Computed values

Q: What does PBEsol give for intermetallic NiFe (P6̄m2, No. 187)?
A: The mean atomic volume is 11 Å³/atom.
Experimentally, NiFe (P4/mmm) has a volume of 11.49 Å³/atom (diffraction).

Task: estimate the PBE+U result for cubic BaTiO3 (Pm-3m).
Answer: mean atomic volume 13 Å³/atom
As measured, it has a volume of 12.86 Å³/atom (diffraction).

Q: What does SevenNet-0 (machine-learned potential) give for ordered Hg₀.₂₅Zn₀.₇₅O (P3m1, No. 156)?
A: The mean atomic volume is 14 Å³/atom.

Task: estimate the LDA result for ordered MoSe₀.₂₅Te₁.₇₅ (P3m1, No. 156).
Answer: mean atomic volume 23 Å³/atom